{"compound": "Cd2HfO4", "space_group": "C2/m", "system": "+2.25% biaxial (001) strain at constant perpendicular cell length", "method": "DFT-r2SCAN", "remark": "without LO-TO splitting", "highest-frequency Γ mode without LO–TO splitting [cm⁻¹]": 662}
{"compound": "Au3TlTiS4", "space_group": "P-43m", "method": "PBEsol+DMFT", "maximum PM-phase persistent d-shell moment [μB]": 0.047, "largest instantaneous d-shell moment m_inst [μB]": 1.518}
{"compound": "t-HfO2", "method": "DFT-r2SCAN", "remark": "without LO-TO splitting", "highest-frequency Γ mode without LO–TO splitting [cm⁻¹]": 676, "experiment": "HfO2 (P21/c): highest zone-centre phonon 773 cm⁻¹ (Raman scattering)"}
{"compound": "AlZn2SbSO5", "space_group": "P1", "method": "MACE-MPA-0+D3(BJ) (machine-learned potential)", "GH [GPa]": 58.56, "isotropic Young's modulus in the Voigt–Reuss–Hill (VRH) scheme [GPa]": 153.5, "polycrystalline Poisson's ratio ν (Hill average)": 0.311, "longitudinal wave speed cL in a polycrystal [km s⁻¹]": 6.259, "polycrystalline shear wave velocity [km s⁻¹]": 3.278, "elastic Debye temperature θD [K]": 477.7}
{"compound": "BeCdO2", "space_group": "I-42d", "method": "QSGW", "calculated band-gap energy [eV]": 4.00}
{"compound": "A15 Cr3Pt", "method": "DFT-PBEsol", "remark": "without LO-TO splitting", "highest-frequency Γ mode without LO–TO splitting [cm⁻¹]": 258}
{"compound": "Al3BN3P", "space_group": "P3m1", "system": "using the Ga3BN3P cell parameters", "method": "DFT-r2SCAN", "average nearest-neighbor distance ⟨dNN⟩ [Å]": 1.864, "d_avg (Al site to first-shell neighbours) [Å]": 1.934}
{"compound": "NbTiFe", "space_group": "Imma", "method": "MACE-MPA-0 (machine-learned potential)", "remark": "doubtful: it relaxed to a cell whose proportions differ from the given one's by over 8%", "GH [GPa]": 51.94, "isotropic Young's modulus in the Voigt–Reuss–Hill (VRH) scheme [GPa]": 141.4, "polycrystalline Poisson's ratio ν (Hill average)": 0.361, "longitudinal wave speed cL in a polycrystal [km s⁻¹]": 5.755, "polycrystalline shear wave velocity [km s⁻¹]": 2.680, "elastic Debye temperature θD [K]": 363.9}
{"compound": "CdAl3N", "space_group": "Pm-3m", "method": "LDA (VWN)", "remark": "doubtful", "average DOS within approximately ±0.2 eV of the Fermi level [states/eV per atom]": 0.604}
{"compound": "HfZrS2Te2", "space_group": "Cm", "system": "(100) in-plane biaxial strain of -1%", "method": "HSE06+D3(BJ)", "V/N [A^3/atom]": 24.8}
{"compound": "AuCuF6", "space_group": "R-3", "system": "[0001], [11-20] shear strain component = +3%", "method": "DFT-PBEsol", "E(ε) − E(0) [meV per atom]": 0.991, "stress in shear [GPa]": 0.770}
{"compound": "Cu5Si", "space_group": "P-62m", "method": "HISS", "V/N [A^3/atom]": 11.9}
{"compound": "Ti2GaN MAX phase", "method": "r2SCAN-L", "V/N [A^3/atom]": 12.9}
{"compound": "Pt3CdAg", "space_group": "P2/m", "method": "DFT-HSE06", "E_form [eV per atom]": -0.18}
{"compound": "HgZn2S2Te", "space_group": "P3m1", "method": "HISS", "calculated direct band gap [eV]": 0.397, "harmonic mean of the directional hole effective masses [mₑ]": 0.237}
{"compound": "TaRhNi4", "space_group": "F-43m", "system": "(001) in-plane biaxial strain of -0.75%", "method": "SCAN+rVV10", "average DOS within approximately ±0.2 eV of the Fermi level [states/eV per atom]": 1.008}
{"compound": "GaAl3BAs5", "space_group": "R3m", "system": "-2.25% biaxial (0001) strain at constant perpendicular cell length", "method": "DFT-PBEsol", "remark": "without LO-TO splitting", "highest-frequency Γ mode without LO–TO splitting [cm⁻¹]": 646}
{"compound": "As2SSe2", "space_group": "R-3m", "system": "(0001) in-plane biaxial strain of -1.5%", "method": "CHGNet 0.3.0+D3(BJ) (machine-learned potential)", "E(ε) − E(0) [meV per atom]": 0.962, "⟨σ∥⟩ (tension positive) [GPa]": -0.451}
{"compound": "SrBi2TiO6", "space_group": "R3", "system": "under an applied pressure of 4 GPa", "method": "mBEEF", "V/N [A^3/atom]": 14.5}
{"compound": "La5P4As", "space_group": "Immm", "method": "DFT-PBEsol", "E_form [eV per atom]": -1.55}
{"compound": "La6N2Se3S", "space_group": "C2", "method": "PET-OMat-S (machine-learned potential)", "remark": "without LO-TO splitting", "highest-frequency Γ mode without LO–TO splitting [cm⁻¹]": 278}
{"compound": "Sc4S", "space_group": "R-3m", "system": "under an applied pressure of 0.5 GPa", "method": "DFT (LDA)", "V/N [A^3/atom]": 20.9}
{"compound": "Y3RhAl3Ge2", "space_group": "P-62m", "method": "PBEsol+DMFT", "maximum PM-phase persistent d-shell moment [μB]": 0.006, "largest instantaneous d-shell moment m_inst [μB]": 1.173, "quasiparticle mass renormalization": 1.012}
{"compound": "Sc3HfGa2C2", "space_group": "P3m1", "method": "SevenNet-l3i5 (machine-learned potential)", "bulk modulus [GPa]": 96}
{"compound": "Ba2Sr2Cu", "space_group": "P4/mmm", "method": "DFT-PBEsol", "room-temperature resistivity [uOhm cm]": 58.7}
{"compound": "Ti3Sn", "space_group": "Cmcm", "method": "r2SCAN+SOC", "average DOS within approximately ±0.4 eV of the Fermi level [states/eV per atom]": 1.026}
{"compound": "Ag2HfCl6", "space_group": "R-3", "method": "DFT-HSE06", "calculated direct band gap [eV]": 4.613}
{"compound": "K4Li4SeS3", "space_group": "I4mm", "method": "DFT-PBEsol", "optical anisotropy Δn (ne − no)": -0.038}
{"compound": "Rb2HgSe2", "space_group": "I4/mmm", "system": "on the lattice of K2HgSe2", "method": "DFT-PBEsol", "remark": "without LO-TO splitting", "highest-frequency Γ mode without LO–TO splitting [cm⁻¹]": 265}
{"compound": "ZrTi5C6", "space_group": "P4/mmm", "method": "DFT-PBEsol", "phonon-induced electrical resistivity parallel to the basal plane at 300 K [uOhm cm]": 16.44, "phonon-limited electrical resistivity ρc at 300 K [uOhm cm]": 16.80, "electron-phonon coupling constant λ": 0.194, "mean free path of electrons at 300 K [nm]": 18.92}
{"compound": "Ti2Sn", "space_group": "P63/mmc", "system": "at 12 GPa", "method": "vdW-DF3-opt2", "V/N [A^3/atom]": 16.6, "experiment": "Ti2Sn (P63/mmc) at ambient pressure: volume 17.81 Å³/atom (diffraction)"}
{"compound": "NaLiZnS2", "space_group": "P3m1", "method": "AM05", "V/N [A^3/atom]": 18.3}